First-principles data

CaC2-type SrC2, under uniaxial strain of +3% in the [110] direction by GGA-PBE (remark: without LO-TO splitting) -> highest phonon wavenumber at q = 0 (without LO–TO splitting) 1861 1/cm; vs observed: unstrained SrC2 (I4/mmm): highest zone-centre phonon = 1850 cm⁻¹ (powder)
Ni2InSn in Fm-3m by PET-OMat-S (machine-learned potential) (remark: without LO-TO splitting) -> highest phonon wavenumber at q = 0 (without LO–TO splitting) 156 1/cm
cubic Ti2MnOs in Fm-3m, under an applied pressure of 6 GPa by GGA-PBE (remark: without LO-TO splitting) -> highest phonon wavenumber at q = 0 (without LO–TO splitting) 306 1/cm
cubic Cs2SnF6 in Fm-3m, under an applied pressure of 5 GPa by GGA-PBEsol (remark: without LO-TO splitting) -> highest phonon wavenumber at q = 0 (without LO–TO splitting) 549 1/cm
tetragonal ZnSn2CuO4 in P4mm by SevenNet-l3i5 (machine-learned potential) (remark: without LO-TO splitting) -> highest phonon wavenumber at q = 0 (without LO–TO splitting) 473 1/cm
monoclinic ordered Ba0.5Sr0.5TiO3 in Cm, +4.5% biaxial strain parallel to (001), zero out-of-plane strain by r²SCAN (remark: without LO-TO splitting) -> highest phonon wavenumber at q = 0 (without LO–TO splitting) 670 1/cm
hexagonal SnMoS4 in P-6m2, ε = +4.5% along [0001], all other strain components zero by PBE+D3(BJ) (remark: without LO-TO splitting) -> highest phonon wavenumber at q = 0 (without LO–TO splitting) 426 1/cm
RuN in F-43m by PET-MAD-S 1.6 (machine-learned potential) (remark: without LO-TO splitting) -> highest phonon wavenumber at q = 0 (without LO–TO splitting) 588 1/cm
1T-PtS2, -3.6% biaxial strain parallel to (0001) by rev-vdW-DF2 (remark: without LO-TO splitting) -> highest phonon wavenumber at q = 0 (without LO–TO splitting) 340 1/cm; vs observed: PtS2 (P-3m1): highest zone-centre phonon = 343 cm⁻¹ (film, Raman)
orthorhombic TiWSi4 in Amm2 by PET-MAD-S 1.6 (machine-learned potential) (remark: without LO-TO splitting) -> highest phonon wavenumber at q = 0 (without LO–TO splitting) 435 1/cm
rhombohedral ordered In0.5Ga0.5Se0.5Te0.5 in R3m by PET-OMAD-S+D3(BJ) (machine-learned potential) (remark: without LO-TO splitting) -> highest phonon wavenumber at q = 0 (without LO–TO splitting) 257 1/cm
cubic ordered Al0.75In0.25N in Pm-3m, under an applied pressure of 6 GPa by LDA (remark: without LO-TO splitting) -> highest phonon wavenumber at q = 0 (without LO–TO splitting) 781 1/cm
orthorhombic ordered PbHf0.5Ti0.5O3 in Pmm2, -1% biaxial strain parallel to (001) by GGA-PBEsol (remark: without LO-TO splitting) -> highest phonon wavenumber at q = 0 (without LO–TO splitting) 737 1/cm
trigonal ordered InSb0.5As0.5 in P3m1 by PET-MAD-S 1.6 (machine-learned potential) (remark: without LO-TO splitting) -> highest phonon wavenumber at q = 0 (without LO–TO splitting) 212 1/cm
S in P3221, at 4.5 GPa by PBE+D3(BJ) (remark: without LO-TO splitting) -> highest phonon wavenumber at q = 0 (without LO–TO splitting) 424 1/cm; vs observed: S (Fddd) at ambient pressure: highest zone-centre phonon = 477 cm⁻¹ (the highest of the modes with A_g symmetry, below 20 K, by vibrational spectroscopy)
monoclinic Cd2MnZnTe4 in Cm by SevenNet-0+D3(BJ) (machine-learned potential) (remark: without LO-TO splitting) -> highest phonon wavenumber at q = 0 (without LO–TO splitting) 186 1/cm
Sn2CGe in Cm by PET-MAD-S 1.6 (machine-learned potential) (remark: without LO-TO splitting) -> highest phonon wavenumber at q = 0 (without LO–TO splitting) 542 1/cm
tetragonal SnSi11 in P-4m2, +3% biaxial strain parallel to (001) by r²SCAN (remark: without LO-TO splitting) -> highest phonon wavenumber at q = 0 (without LO–TO splitting) 482 1/cm
hexagonal TiS2 in P63/mmc, under uniaxial strain of -1.5% in the [0001] direction by rVV10 (remark: without LO-TO splitting) -> highest phonon wavenumber at q = 0 (without LO–TO splitting) 371 1/cm
trigonal ordered In0.5Ga0.5As in P3m1, -1.6% biaxial strain parallel to (0001) by r²SCAN (remark: without LO-TO splitting) -> highest phonon wavenumber at q = 0 (without LO–TO splitting) 264 1/cm
WO3 in Pm-3m, +1% biaxial strain in the (001) plane by GGA-PBEsol (remark: without LO-TO splitting) -> highest phonon wavenumber at q = 0 (without LO–TO splitting) 559 1/cm
rock-salt AlSb by PET-OMAD-S (machine-learned potential) (remark: without LO-TO splitting) -> highest phonon wavenumber at q = 0 (without LO–TO splitting) 169 1/cm; vs observed: AlSb (F-43m): highest zone-centre phonon = 319 cm⁻¹ (infrared reststrahlen reflectivity)
fluorite-type NiSi2, under uniaxial strain of -1.5% in the [001] direction by PET-OMAD-S (machine-learned potential) (remark: without LO-TO splitting) -> highest phonon wavenumber at q = 0 (without LO–TO splitting) 336 1/cm
tetragonal In2Ga2Al3As7 in I-4m2 by PET-OMAD-S (machine-learned potential) (remark: without LO-TO splitting) -> highest phonon wavenumber at q = 0 (without LO–TO splitting) 366 1/cm